Simulation summary

[r²SCAN+rVV10] Sr2Ge4Te5S (C2/m) (remark: doubtful: it includes the strain energy of another functional's geometry): ΔHf = -0.6 eV/atom
[HSE06] Ga5RuHf (P4/mmm): ΔHf = -0.5 eV/atom
[r²SCAN] ZnCd2Sn2Te5 (R3m): ΔHf = -0.3 eV/atom
[r²SCAN] ScMgNS (P4/mmm): ΔHf = -1.5 eV/atom
[r²SCAN] AlZn2Ag3 (Cmmm): ΔHf = 0.0 eV/atom
[HSE06] CuTa2 (I4/mmm): ΔHf = 0.1 eV/atom
[mBEEF] HgSrBaP2 (Cmc21) (remark: doubtful: it includes the strain energy of another functional's geometry): ΔHf = -1.0 eV/atom
[r²SCAN+D3(BJ)] GaAl2In2P4As (Imm2): ΔHf = -0.5 eV/atom
[HSE06] Rh4YP3 (P4/mmm) (remark: doubtful: it includes the strain energy of another functional's geometry): ΔHf = -1.2 eV/atom
[LDA] SrZn2In (F-43m): ΔHf = -0.1 eV/atom
[r²SCAN+D3(BJ)] Ta2MoWS8 (P1): ΔHf = -1.2 eV/atom
[HSE06] Heusler InAu2Lu: ΔHf = -0.7 eV/atom
[r²SCAN] AuK2Br4 (P4/mmm): ΔHf = -1.3 eV/atom
[MS-PBEl] GaAg2BaGe (I-4m2): ΔHf = -0.3 eV/atom
[GGA-PBEsol] argentic oxide (P42/mmc) (remark: doubtful: two programs disagree under PBEsol): ΔHf = -0.1 eV/atom; vs experiment: AgO (P21/c): formation enthalpy = -12 kJ/mol, or -0.063 eV per atom (at 298 K)
[MS0] Ta3Pt (Pm-3n): ΔHf = -0.5 eV/atom